Simulation summary

Within r2SCAN, MnSe (space group P6_3/mmc) is found to have a highest spin magnetic moment among all atomic sites of 4.199 Bohr magnetons.
Li2MnFeO4 (space group P2) (-0.5% isotropic strain within the (001) plane) was studied in PBE, where its highest spin magnetic moment among all atomic sites equals 3.519 Bohr magnetons, its strain energy per atom equals 0.274 meV/atom and its mean in-plane stress (negative in compression) equals -1.034 GPa.
Nd2O3 (space group P-3m1) was studied in HSE06, where its highest spin magnetic moment among all atomic sites equals 2.827 Bohr magnetons. When Nd2O3 (P-3m1) is measured, the ordered moment is 1.87 μB (for Nd, give or take 0.1, at 0.28 K, by neutron diffraction, on a polycrystal).
Within LDA, LaFeAl2O6 (space group I-42m) (remark: not the ground state) is found to have a highest spin magnetic moment among all atomic sites of 3.804 Bohr magnetons.
Co3VAsO8 (space group C2/m) was studied in PBE+U, where its highest spin magnetic moment among all atomic sites equals 2.730 Bohr magnetons.
MnNi3B2C2 (space group P-6m2) was studied in PBEsol (remark: doubtful), where its highest spin magnetic moment among all atomic sites equals 0.837 Bohr magnetons.
Within vdW-DF, Cs2Ni2Cl3I3 (space group Cm) (ferromagnetic (001) planes stacked antiferromagnetically) is found to have a highest spin magnetic moment among all atomic sites of 1.370 Bohr magnetons and a relative energy E_rel (FM-initialized state taken as zero) of -2.00 meV per Ni atom.
Rb2Sb2Co2O7 (space group C2/m) was studied in PBE+U, where its highest spin magnetic moment among all atomic sites equals 2.940 Bohr magnetons.
Within LDA, AlTiO3 (space group P3m1) is found to have a highest spin magnetic moment among all atomic sites of 0.696 Bohr magnetons.
Within r2SCAN, ScAu2FeO4 (space group C2/m) (+1% biaxial strain in the (001) plane) is found to have a highest spin magnetic moment among all atomic sites of 4.057 Bohr magnetons, a strain energy per atom of 1.590 meV/atom and a mean in-plane stress (negative in compression) of 2.207 GPa.
Within PBE, NbTi3O8 (space group C2/m) (under biaxial strain of +2.4% in the (001) plane, other dimensions fixed) is found to have a highest spin magnetic moment among all atomic sites of 0.225 Bohr magnetons, a strain energy per atom of 17.20 meV/atom and a mean in-plane stress (negative in compression) of 10.53 GPa.
YCrAl3 (space group Pnma) was studied in PBE, where its highest spin magnetic moment among all atomic sites equals 2.310 Bohr magnetons.
Nb2Ni3Ga (space group P63/mmc) was studied in PBE, where its highest spin magnetic moment among all atomic sites equals 0.000 Bohr magnetons.
Within r2SCAN, Ba3Cr2O7 (space group Cmce) is found to have a highest spin magnetic moment among all atomic sites of 1.990 Bohr magnetons.
KMoIn2F6 (space group Fm-3m) was studied in LDA, where its highest spin magnetic moment among all atomic sites equals 2.381 Bohr magnetons.
MnS2 (space group Pnnm) was studied in r2SCAN (remark: not the ground state), where its highest spin magnetic moment among all atomic sites equals 1.164 Bohr magnetons. When MnS2 (Pa-3) is measured, the ordered moment is 5 μB (for Mn, 4.2 K).
Within PBEsol0, CdMnTe2 (space group P3m1) (P = 1.5 GPa) is found to have a highest spin magnetic moment among all atomic sites of 4.468 Bohr magnetons.
Within PBE, CrNbO4 (space group I4_1md) (at the lattice parameters of VNbO4) is found to have a highest spin magnetic moment among all atomic sites of 2.741 Bohr magnetons.
spinel MnIn2O4 was studied in PBEsol, where its highest spin magnetic moment among all atomic sites equals 4.373 Bohr magnetons.
MnZn2Te3 (space group Cm) (-0.8% uniaxial strain parallel to [100]) was studied in PBE, where its highest spin magnetic moment among all atomic sites equals 4.143 Bohr magnetons, its strain energy per atom equals 0.295 meV/atom and its σ (uniaxial, tension positive) equals -0.394 GPa.
Within PBEsol, EuIn2As2 (space group P63/mmc) is found to have a highest spin magnetic moment among all atomic sites of 6.767 Bohr magnetons.
Ba2FeTaO6 (space group P4/mmm) was studied in HSE06, where its highest spin magnetic moment among all atomic sites equals 4.234 Bohr magnetons.
Mn4Pt3Si (space group C2) was studied in PBE, where its highest spin magnetic moment among all atomic sites equals 3.690 Bohr magnetons.
MoTa2VO8 (space group Cm) (-1% isotropic strain within the (001) plane) was studied in revPBE, where its highest spin magnetic moment among all atomic sites equals 1.991 Bohr magnetons.
KMo2O4 (space group Fd-3m) was studied in PBE (remark: not the ground state), where its highest spin magnetic moment among all atomic sites equals 2.022 Bohr magnetons.
Li8NiSb3 (space group P63/mcm) was studied in PBE, where its highest spin magnetic moment among all atomic sites equals 0.420 Bohr magnetons.
FePb2TaO6 (space group Fm-3m) was studied in PBE (remark: not the ground state), where its highest spin magnetic moment among all atomic sites equals 4.017 Bohr magnetons. Experimentally, FePb2TaO6 (alloy, R3m) has an ordered moment of 3.08 μB (for Fe, 10 K, neutron powder diffraction).
Within LDA, H2NiSO5 (space group C2/c) (+2% uniaxial strain along [001], other dimensions held) is found to have a highest spin magnetic moment among all atomic sites of 1.600 Bohr magnetons.
Rb2Sb2Fe2O7 (space group P-3m1) was studied in PBE+U, where its highest spin magnetic moment among all atomic sites equals 4.180 Bohr magnetons.
Na2CoMo2O8 (space group P-1) was studied in PBE+U, where its highest spin magnetic moment among all atomic sites equals 2.720 Bohr magnetons.
CoPt5Ge5 (space group P2_1/m) was studied in PBE, where its highest spin magnetic moment among all atomic sites equals 0.000 Bohr magnetons.
Within rev-vdW-DF2, Li2Ni3F8 (space group R-3m) is found to have a highest spin magnetic moment among all atomic sites of 1.657 Bohr magnetons.